At the PBE level, YSc2Al2N5 (space group C2/m) shows a minimum nearest-neighbour distance of 2.057 angstrom.

According to HSE06, CdHgSTe (11-20) (space group P3m1) (8.9 Å thick layer) has a theoretical smallest direct gap of 1.792 eV.

At the MACE-MPA-0 (machine-learned potential) level, titanium monoxide (11-20) (space group P-6m2) (4.2 Å thick layer) shows a specific surface energy of 1.36 J/m^2.

According to PBE, ZrTiInN (11-20) (space group P-6m2) (8.0 Å thick layer) has a work function of 3.38 eV.

Experiment gives In2O3 (Ia-3) an ionisation energy of 8.15 eV. At the PBE level, rhombohedral indium oxide (0001) (9.8 Å thick layer) shows an ionisation energy of 6.38 eV.

According to LDA, an ultrathin sheet of MoSTe (space group Cm) (N = 2 layers) (remark: doubtful) has a conduction band minimum below the vacuum level of 3.90 eV.

According to PBE, Hf_La (5-fold site) in La2Bi (space group I4/mmm) (substituted fraction x = 1/20) has a unit-cell parameter a of 4.678 angstrom, a length of lattice vector c of 18.46 angstrom, a mean distance between the dopant and its 5 nearest neighbours of 3.231 angstrom and an atomic volume change ΔΩ/Ω0 of -2.264 %.

Experimentally, ZrO2 (monoclinic, P21/c) has a mean surface energy of 3.4 J/m² (surface enthalpy, anhydrous surface, averaged over facets, calorimetry on nanoparticles). At the SevenNet-0 (machine-learned potential) level, cotunnite-type zirconia (001) (9.7 Å thick layer) shows a specific surface energy of 0.83 J/m^2.

According to r²SCAN, MnFeB8 (space group P2/m) has a largest atomic spin magnetic moment of 0.673 Bohr magnetons.

At the HSE06@PBE level, In2SeS (space group P3m1) shows a theoretical VBM–CBM gap of 1.19 eV.

According to vdW-DF-C09, MnGaAlSe4 (space group R3m) has an electronic density of states near the Fermi level (within about 0.2 eV) of 0.237 states/eV per atom, a spin polarisation near the Fermi level of 19.37 % and a largest atomic spin magnetic moment of 4.301 Bohr magnetons.

At the BLYP level, fcc titanium shows an electronic density of states near the Fermi level (within about 0.4 eV) of 1.732 states/eV per atom.

According to PET-OMat-S (machine-learned potential), ordered Si0.75Ge0.25 (space group P-4m2) has a compression modulus of 80 GPa.

At the PBEsol level, GeSi2C2Sn (space group P3m1) shows an electronic density of states near the Fermi level (within about 0.4 eV) of 0.136 states/eV per atom.

According to SevenNet-0 (machine-learned potential), Be3Zn3S4Se2 (010) (space group Cm) (5.6 Å thick layer) has a specific surface energy of 0.41 J/m^2.

At the PBEsol level, FeCo2 (space group P-3m1) shows an electronic density of states near the Fermi level (within about 0.4 eV) of 1.207 states/eV per atom, a spin polarisation near the Fermi level of -36.27 % and a largest atomic spin magnetic moment of 2.275 Bohr magnetons.

As measured, WTe2 (Pmn21) has a work function of 4.9 eV ((001) face, laser ARPES). According to optB88-vdW, an ultrathin sheet of orthorhombic tungsten ditelluride (N = 2 layers) (remark: doubtful: the result may have an error that comes from the set-up or the analysis) has a work function of 4.50 eV.

At the PBEsol level, Pb6S5Se (space group C2/m) shows a volume of 26.1 Å^3/atom.

According to r²SCAN+rVV10, Ga substituting for Ir in IrO2 (space group P42/mnm) (under +0.75% of biaxial strain in the (001) plane, 25% Ga) (remark: doubtful: the average over energy may be far from the value at the Fermi level itself, and can even change the other way) has an electronic density of states near the Fermi level (within about 0.4 eV) of 0.447 states/eV per atom.

According to PBE, Ga6Al12P3Si2As13 (space group P31m) (close pair) (remark: doubtful: it includes the strain energy of another functional's geometry) has an energy of the pair relative to the two isolated defects of -0.253 eV.

At the PBEsol level, V_Li[0] (site 3 of 3) in Li7Mg (space group P-6m2) (Mg-rich limit, 48-atom supercell) shows a formation energy of 0.74 eV.

At the MACE-MPA-0 (machine-learned potential) level, Ti3Cr2N5 (space group R-3m) (remark: not the ground state) shows an isotropic shear modulus μ (Hill approximation) of 113.5 GPa, a Young's modulus (Voigt–Reuss–Hill average) of 291.4 GPa, an elastic stiffness constant C11 of 377.8 GPa, an elastic stiffness constant C12 of 141.7 GPa, an elastic stiffness constant C13 of 165.1 GPa and an elastic stiffness constant C33 of 325.9 GPa.

At the revPBE level, the (100) surface of Ge2Si (space group Imma) (4.0 Å film, hydrogen-capped) shows an ionisation energy of 4.84 eV.

At the PBE level, yttrium niobate (100) (space group P2_1) (10.4 Å thick layer) shows a conduction band minimum below the vacuum level of 3.85 eV.

At the r²SCAN level, PdAs2 (space group Pa-3) shows an electronic density of states near the Fermi level (within about 0.4 eV) of 0.214 states/eV per atom.

According to MS2, an ultrathin sheet of HfSeTe (space group P3m1) (layer count 1) has an electronic density of states near the Fermi level (within about 0.2 eV) of 0.202 states/eV per atom.

At the PET-MAD-S 1.6 (machine-learned potential) level, HfTi2N3 (space group Immm) (remark: without LO-TO splitting) shows a top zone-centre optical mode of 561 1/cm.

At the LDA level, MgMn6Al2GaAs3 (space group P-6m2) (remark: doubtful: it includes the strain energy of another functional's geometry) shows a formation energy of -0.10 eV per atom.

Experimentally, SnS2 (P-3m1) has an ionisation energy of 6.44 eV (single crystal, 300 K, slight surface contamination, possible band bending, XPS). According to optB86b-vdW, a sheet of 2H-SnS2 (space group P-3m1) (1 layer) has an ionisation energy of 6.87 eV.

At the LDA level, the (100) surface of TiNbGe2 (space group Cmmm) (3.6 Å film) shows an electronic density of states near the Fermi level (within about 0.2 eV) of 1.428 states/eV per atom.

At the LDA level, a neutral S vacancy in PbSnSSe (space group R3m) (28-atom cell, from the pure elements) (remark: doubtful: it includes the strain energy of another functional's geometry) shows a formation energy of 2.48 eV.

At the GLLB-SC level, β-Ge3N4 (space group P63/m) shows a theoretical VBM–CBM gap of 3.08 eV.